Calculations on Ge substituting for P in LiZnPO4 (space group I-4) (1 in 5) with LDA yield a calculated largest spacing between adjacent energy levels near the Fermi level of 3.906 eV and a calculated HOMO-LUMO energy gap ΔEHL of 0.000 eV. Calculations on a neutral O vacancy (site 3 of 3) in MgSO4 (space group Pmn21) (24-atom cell) with r²SCAN+D3(BJ)-ATM yield a calculated largest spacing between adjacent energy levels near the Fermi level of 5.709 eV and a calculated HOMO-LUMO energy gap ΔEHL of 5.709 eV. Calculations on a neutral vacant N site (site 3 of 8) in ordered In0.75Ga0.125Al0.125N (space group Cm) (simulation box of 32 atoms) with PBEsol yield a calculated largest spacing between adjacent energy levels near the Fermi level of 1.054 eV and a calculated HOMO-LUMO energy gap ΔEHL of 0.000 eV. With HSE06, we obtain for neutral antisite Si on the Sn sublattice (site 2 of 2) in ordered Sn0.25Si0.25Ge0.5 (space group Pmc2_1) (simulation box of 32 atoms) a calculated largest spacing between adjacent energy levels near the Fermi level of 0.489 eV and a calculated HOMO-LUMO energy gap ΔEHL of 0.489 eV. Calculations on substitutional W on the Ag site in Ag2O3 (space group Fdd2) (site fraction 1/12) with r²SCAN yield a calculated largest spacing between adjacent energy levels near the Fermi level of 0.372 eV and a calculated HOMO-LUMO energy gap ΔEHL of 0.000 eV. Calculations on Cs2Hg3Ge2S8 (space group P-1) with TASK yield a calculated largest spacing between adjacent energy levels near the Fermi level of 2.926 eV and a calculated HOMO-LUMO energy gap ΔEHL of 2.926 eV. Calculations on substitutional C on the O site in ilmenite-type MgSiO3 (site fraction 1/42) with HSE06+SOC yield a calculated largest spacing between adjacent energy levels near the Fermi level of 3.056 eV, a calculated HOMO-LUMO energy gap ΔEHL of 3.056 eV, a total spin magnetic moment of the cell of 2 μ_B, a largest on-site spin moment of 0.787 μ_B and a maximum magnitude of the site-projected orbital moment of 0.000 μ_B. When undoped MgSiO3 (enstatite, Pbca) is measured, the band gap is 8.8 eV (300 K, normal-incidence specular reflectance). Calculations on H substituting for O (site 2 of 4) in YTiSi2O7 (space group C2) (14.3% H) with mBJ yield a calculated largest spacing between adjacent energy levels near the Fermi level of 3.610 eV and a calculated HOMO-LUMO energy gap ΔEHL of 1.851 eV. Calculations on substitutional Rh on the Cu site in delafossite CuGaO2 (space group R-3m) (14.3% Rh doping) with r²SCAN yield a calculated largest spacing between adjacent energy levels near the Fermi level of 0.424 eV and a calculated HOMO-LUMO energy gap ΔEHL of 0.000 eV. As measured, undoped CuGaO2 (R-3m) has a band gap of 2.55 eV (powder, optical absorption). Calculations on substitutional P on the O site in anticotunnite Li2O (site fraction 1/16) with PBEsol+D3(BJ) yield a calculated largest spacing between adjacent energy levels near the Fermi level of 3.749 eV and a calculated HOMO-LUMO energy gap ΔEHL of 0.372 eV. Measurements on undoped Li2O (Fm-3m) find a band gap of 8.0 eV. Calculations on substitutional Ir on the Ni site in Ba3NiO4 (space group R-3c) (site fraction 1/4) with HSE06 (remark: doubtful) yield a calculated largest spacing between adjacent energy levels near the Fermi level of 1.163 eV. With HISS, we obtain for substitutional C on the Ge site in GeS2 (space group P4_2/nmc) (site fraction 1/8) a calculated largest spacing between adjacent energy levels near the Fermi level of 2.055 eV and a calculated HOMO-LUMO energy gap ΔEHL of 2.055 eV. In experiments on undoped GeS2 (amorphous), the optical gap is 3.15 eV. With ωB97X, we obtain for N substituting for O (next to 3 Sc) in BaSc2O4 (space group Cmcm) (1 in 24) a calculated largest spacing between adjacent energy levels near the Fermi level of 7.799 eV, a calculated HOMO-LUMO energy gap ΔEHL of 7.799 eV, a total spin magnetic moment of the cell of 1 μ_B and a largest on-site spin moment of 0.577 μ_B. With HSE06+D3(BJ), we obtain for stibnite Sb2S3 (space group Pnma) a calculated largest spacing between adjacent energy levels near the Fermi level of 1.815 eV and a calculated HOMO-LUMO energy gap ΔEHL of 1.815 eV. Measurements on it find a band gap of 1.7 eV (orthorhombic stibnite, single crystal, optical absorption). With PBE0, we obtain for MoN2 (space group P-6m2) a calculated largest spacing between adjacent energy levels near the Fermi level of 1.757 eV and a calculated HOMO-LUMO energy gap ΔEHL of 1.757 eV. Calculations on neutral antisite As on the Ga sublattice (site 4 of 6) in Ga6NPAs4 (space group Cm) (simulation box of 36 atoms) with HSE06 yield a calculated largest spacing between adjacent energy levels near the Fermi level of 1.226 eV and a calculated HOMO-LUMO energy gap ΔEHL of 1.226 eV. Calculations on Tl substituting for Pb (site 2 of 2) in Pb6S5 (space group C2/m) (1 in 18) with HLE17 yield a calculated largest spacing between adjacent energy levels near the Fermi level of 0.656 eV and a calculated HOMO-LUMO energy gap ΔEHL of 0.000 eV. With DD-PBE0, we obtain for substitutional Cu on the Cd site in ordered Mg0.75Cd0.25O (space group Pmn2_1) (site fraction 1/4) (remark: doubtful) a calculated largest spacing between adjacent energy levels near the Fermi level of 4.876 eV. Calculations on neutral antisite Zn on the Ca sublattice (site 1 of 2) in Ca3ZnO4 (space group Pmn2_1) (simulation box of 32 atoms) with DD-r²SCANH yield a calculated largest spacing between adjacent energy levels near the Fermi level of 5.074 eV and a calculated HOMO-LUMO energy gap ΔEHL of 5.074 eV. With HISS, we obtain for a neutral vacant Mo site in a sheet of MnTeMoO6 (simulation box of 36 atoms) a calculated largest spacing between adjacent energy levels near the Fermi level of 3.051 eV, a calculated HOMO-LUMO energy gap ΔEHL of 3.051 eV, a total spin magnetic moment of the cell of 20 μ_B and a largest on-site spin moment of 4.416 μ_B. With DD-r²SCANH, we obtain for substitutional Nb on the Ge site in Tl2GeS3 (space group P-1) (site fraction 1/6) a calculated largest spacing between adjacent energy levels near the Fermi level of 1.756 eV, a calculated HOMO-LUMO energy gap ΔEHL of 1.756 eV, a total spin magnetic moment of the cell of 1 μ_B and a largest on-site spin moment of 0.531 μ_B. Measurements on undoped Tl2GeS3 (P-1) find a band gap of 2.3 eV. Calculations on a neutral Tl self-interstitial in CsNaTlBi (space group R3m) (simulation box of 32 atoms) with HSEsol yield a calculated largest spacing between adjacent energy levels near the Fermi level of 0.641 eV, a calculated HOMO-LUMO energy gap ΔEHL of 0.000 eV and a largest on-site spin moment of 0.107 μ_B. Calculations on Hg3Zn3SeTe5 (space group Pm) with HSEsol+SOC yield a calculated largest spacing between adjacent energy levels near the Fermi level of 0.392 eV and a calculated HOMO-LUMO energy gap ΔEHL of 0.392 eV. With HSE06, we obtain for SrGa2B2O7 (space group R32) a calculated largest spacing between adjacent energy levels near the Fermi level of 5.721 eV and a calculated HOMO-LUMO energy gap ΔEHL of 5.721 eV.